Simulation summary

crystal  space group  system  measured  theory  ΔEf [eV per atom]
Cd7Zn8SnTe12Se4  P1, No. 1  -  -  HSEsol  -0.56
LiGa  Fd-3m, No. 227  -  formation enthalpy -69 kJ/mol (by direct reaction calorimetry)  r²SCAN  -0.36
Bi2Ga2Te5  P-3m1, No. 164  -  -  LDA  -0.17
Ho2CuSb4  P-4m2  -  -  r2SCAN+rVV10  -0.79
BaSr8Ca18O27  R-3m  -  -  r²SCAN  -3.10
Mg4Ag3Sn  R-3m  -  -  r²SCAN  -0.17
Cu23Al8Cl  P4/mmm, No. 123  no spin  -  r²SCAN  -0.12
Ba2Ca4Co6I3  P-6m2, No. 187  -  -  r²SCAN  -0.47